LaRu2GeSi in I4mm by r2SCAN+SOC → density of electronic states g(E) within roughly 0.2 eV on either side of the Fermi level 0.403 states/eV per atom
Ti2WNi in Fm-3m, neutral Ni-on-W antisite, 32-atom cell, from the pure elements by DFT (PBEsol) → formation enthalpy -0.79 eV
ordered PbS₀.₆Se₀.₄(100) surface in #12, 12.2 Å thick by hybrid DFT (HSE06) → surface formation energy 0.34 J/m²
Rb₂CdSnCl₆(10-10) surface in #148, 8.7 Å thick by DFT (r2SCAN) → ionisation energy 6.51 eV
Na₂MgSnSe₄(100) surface in #82, 6.9 Å thick by hybrid DFT (HSE06) → ionisation energy 6.35 eV
CuZnBi in F-43m by PET-MAD-S 1.6 (machine-learned potential) → formation energy per atom 0.08 eV atom⁻¹
B-Ta₂O₅ in #15, Ce_Ta defect, 1 out of 12 by MVS (remark: doubtful: the moment doesn't fit the electron count, so bands are partly filled on this k-mesh) → calculated maximum bandgap in the neighbourhood of the Fermi energy 2.323 eV, calculated electronic gap between occupied and empty levels 0.000 eV; vs expt.: undoped Ta2O5 (phase not stated): band gap 3.9 eV
Sr2ZrAlO6 in Fm-3m, neutral O vacancy, 30-atom cell by hybrid DFT (HSE06) → density of electronic states g(E) within roughly 0.4 eV on either side of the Fermi level 0.256 states/eV per atom
TiNbCN in #187 by PET-MAD-S 1.6 (machine-learned potential) → elastic modulus C44 129.4 GPa, Poisson's ratio (Hill) 0.291; vs expt.: TiNbCN (alloy, Fm-3m): Poisson's ratio 0.22 (sound velocity)
Zr₂NiCu(100) surface in #11, 9.9 Å thick by vdW-DF3-opt2 → density of electronic states g(E) within roughly 0.2 eV on either side of the Fermi level 1.025 states/eV per atom
SrSeO4 in P21/c, Sc substituting for Sr, 1 in 4 by DFT (PBEsol) → net spin magnetic moment per cell 1 μB, largest local spin magnetic moment μ_spin 0.299 μB
MnAuAg in I4mm, (110) surface, 9.4 Å film by r2SCAN+rVV10 → magnetic moment 1.49 Bohr magnetons per atom